Computed values

| formula | symmetry | system | experimental value | functional | atomic volume [Å^3/atom] |
|---|---|---|---|---|---|
| V2MoSi2 | P4/mbm, no. 127 | - | - | MACE-MPA-0 (machine-learned potential) | 13.3 |
| HfSiO4 | P-421m, no. 113 | - | HfSiO4 (I41/amd): volume = 10.73 Å³/atom (diffraction) | PET-MAD-S 1.6 (machine-learned potential) | 10.0 |
| WRuRhPt | Pmmm | - | - | SOGGA | 14.1 |
| CaMg2NAs | P4/mmm, no. 123 | - | - | MS2 | 17.0 |
| Rh3Sn | Fmmm, no. 69 | - | - | SCAN+rVV10 | 14.9 |
| ScAgSn | P63mc, no. 186 | - | ScAgSn (P-62m): volume = 20.94 Å³/atom (293 K, diffraction) | r2SCAN+SOC | 21.5 |
| ZrSi | F-43m | - | ZrSi (Cmcm): volume = 17.49 Å³/atom (diffraction) | DFT-r2SCAN | 28.3 |
| NbV3Ni8 | Immm, no. 71 | +1% biaxial strain in the (001) plane | - | DFT-PBEsol | 11.8 |
| Zr3IrRh2Zn3 | P-62m | - | - | r2SCAN+rVV10 | 16.6 |
| Cs2Rb2Mg3CdP4 | Fmm2, no. 42 | - | - | DFT-r2SCAN | 28.3 |
| NaAlSbH | P63mc, no. 186 | - | - | PET-OMat-S (machine-learned potential) | 22.8 |
| α-GeTe | R3m, no. 160 | -0.5% uniaxial strain along [1-100] | unstrained GeTe (Fm-3m): volume = 27.27 Å³/atom (diffraction) | DFT-HSE06 | 27.5 |